HSE06 predicts that an atomically thin sheet of At2Sn has a calculated largest energy gap near the Fermi level of 2.128 eV and a calculated energy of the lowest unoccupied state relative to the highest occupied state of 2.128 eV. LDA+SOC predicts that a Ta substitutional on Sc (Ta_Sc) in Au2ScZn [Fm-3m] (1/8 substitution) has a substitution energy E_sub of 2.26 eV. HSE12 gives the (110) surface of Nb4Mo [I4/m] (20.6 Å film) (remark: doubtful: it includes the strain energy of another functional's geometry) a surface energy per unit area of 2.55 J m⁻². PBEsol predicts that a (100)-oriented surface of GePtU [Imm2] (6.5 Å thin film) has a work function Φ of 3.90 eV. Experimentally, AuSn4 (Aea2) has a volume of 24.84 Å³/atom (diffraction). PBEsol predicts that η-AuSn4 [Ccce] has a volume per atom of 24.9 A^3/atom. PBEsol+D3(BJ) gives Ba4BrH4I3Se4 [Cm] a me* of 0.40 m_0. HSE06 gives a neutral Zn vacancy (V_Zn) (next to 12 Zn) in RhZn7 [Fm-3m] (supercell size: 32 atoms, chemical potential limit: Rh-rich) (remark: doubtful: it includes the strain energy of another functional's geometry) an E_f of -0.36 eV. PBEsol gives a neutral Pt vacancy (V_Pt) in Pt2RhZn [Cmmm] (32-site supercell, all Δμ = 0 relative to the elemental phases) an E_f of 2.06 eV. WC predicts that a (110)-oriented surface of Co4Pt5Zn [P4/mmm] (3.8 Å thin film) has a near-Fermi-level density of states (DOS, window half-width ≈ 0.2 eV) of 1.326 states/eV per atom, a spin polarization near the Fermi level of -74.19 % and a largest atomic spin magnetic moment of 2.108 Bohr magnetons. PBEsol gives a (110)-oriented surface of Au2Mg3Pt [P4/mmm] (6.7 Å thin film) a near-Fermi-level density of states (DOS, window half-width ≈ 0.2 eV) of 0.329 states/eV per atom. MACE-MPA-0 (machine-learned potential) gives a neutral La vacancy in La6Al2O [Fm-3m] (36-atom cell, from the pure elements) an E_f of 0.90 eV. PBEsol gives BaGa2Si2Sr2 [Immm] a Debye characteristic temperature from elastic data of 300.1 K.